Calculated properties

[PBE0] PbGeP₂ (No. 156), (0001) in-plane biaxial strain of -1.2%: calculated Eg (direct) = 1.762 eV
[PBE] fct CoPt: electronic density of states near the Fermi level (within about 0.2 eV) = 1.154 states/eV per atom, mean Fermi speed = 3.750 10⁵ m/s, spin polarization near EF = -65.55 %, maximum local spin moment = 1.941 μB, ΔE relative to the CuPt-type structure = -57.32 meV atom⁻¹; vs lab value: ordered moment = 1.7 μB (for Co, on a powder)
[PBEsol] TaNbN₂ (No. 174), (0001) in-plane biaxial strain of -1.5%: volume per atom = 11.0 A^3/atom
[GFN1-xTB (tight binding)] 1T-tungsten diselenide (No. 164): calculated band gap = 0.00 eV; vs lab value: WSe2 (layered bulk crystal, P63/mmc): band gap = 1.32 eV (scanning tunnelling spectroscopy)
[PBEsol] Li2BeSiO4 (C2221), -1% biaxial strain in the (001) plane: calculated band gap = 5.74 eV
[r2SCAN] HgTe (P3221), at 2 GPa: lattice constant a = 4.514 Å, unit-cell parameter c = 10.23 Å, density ρ = 9.053 g/cm3, average nearest-neighbor distance = 2.729 Å, smallest first-neighbour distance of mercury = 2.729 Å, first-shell Hg bond distance (max.) = 2.729 Å; vs lab value: HgTe (F-43m) at ambient pressure: density = 8.17 g/cm³
[PBEsol] WSiC₂ (No. 156): heat of formation = 0.30 eV atom⁻¹
[GLLB-SC] Ga3P2As (Cc), -3% biaxial strain in the (001) plane, other dimensions held: harmonic mean of the directional hole effective masses = 0.228 m_0
[PBE] MgGeNAs (No. 156): heat of formation = -0.32 eV atom⁻¹
[MACE-MPA-0 (machine-learned potential)] KLaSn₂O₆ (No. 123) (remark: without LO-TO splitting): highest optical phonon frequency at Γ = 704 cm^-1
[r2SCAN] Na₂CoGaO₄ (No. 12): volume per atom = 9.7 A^3/atom
[MACE-MPA-0 (machine-learned potential)] Ti5CN4 (C2/m), -2% biaxial strain in the (001) plane: volume per atom = 9.3 A^3/atom